First-principles data

1. ordered CaCuAs$_{0.5}$Sb$_{0.5}$ (P$\bar{6}$m2): hybrid DFT (HSE06) (remark: doubtful: the average over energy may be far from the value at the Fermi level itself, and can even change the other way) DOS within ~0.4 eV of E$_{F}$ 0.091 states/eV per atom
2. La$_{3}$Cu$_{4}$P$_{4}$ (Immm), neutral La vacancy (V$_{La}$) (14-fold site), 33-atom host supercell: hybrid DFT (HSE06) DOS within ~0.4 eV of E$_{F}$ 0.222 states/eV per atom
3. ScPt$_{9}$Sn$_{2}$ (P4/mmm), substitutional Bi on the Sn site (Bi$_{Sn}$), 1 of 4 replaced: r2SCAN+SOC DOS within ~0.4 eV of E$_{F}$ 0.397 states/eV per atom
4. Zr$_{5}$C$_{3}$N$_{2}$ (C2/m), substitutional Nb on the Zr site (Nb$_{Zr}$) (site 3 of 3), 1 of 15 replaced: DFT (r2SCAN) DOS within ~0.4 eV of E$_{F}$ 0.242 states/eV per atom
5. Hf5ZrN6 (Cm), neutral C interstitial, 36-atom cell: r2SCAN+D3(BJ) DOS within ~0.4 eV of E$_{F}$ 0.229 states/eV per atom
6. TiCr$_{2}$ (Fd$\bar{3}$m): DFT (LDA) DOS within ~0.4 eV of E$_{F}$ 0.688 states/eV per atom
7. theta-tantalum(III) nitride (P$\bar{6}$m2), substitutional Na on the Ta site (Na$_{Ta}$), 1 of 18 replaced: DFT (PBEsol) DOS within ~0.4 eV of E$_{F}$ 0.233 states/eV per atom
8. AlB2-type MnB2 (P6/mmm): DFT (r2SCAN) DOS within ~0.4 eV of E$_{F}$ 0.146 states/eV per atom, max. atomic spin moment m$_{s}$ 3.052 μ_B [measured: ordered moment = 2.6 μB (powder, for Mn, neutron diffraction)]
9. ordered Zr$_{0.5}$Ti$_{0.5}$Te$_{2}$ (P2/m), substitutional Y on the Zr site (Y$_{Zr}$), 1 of 4 replaced: hybrid DFT (HSE06) DOS within ~0.4 eV of E$_{F}$ 0.172 states/eV per atom
10. CaMg$_{6}$La (P$\bar{6}$m2), neutral Ca vacancy (V$_{Ca}$), 48-atom host supercell: DFT (PBEsol) DOS within ~0.4 eV of E$_{F}$ 0.748 states/eV per atom
11. Ti$_{5}$GeSb$_{2}$ (C2/c), substitutional In on the Ge site (In$_{Ge}$), 1 of 4 replaced: HSEsol DOS within ~0.4 eV of E$_{F}$ 0.553 states/eV per atom
12. Pt$_{6}$Ga$_{8}$Ge (R$\bar{3}$): HISS DOS within ~0.4 eV of E$_{F}$ 0.171 states/eV per atom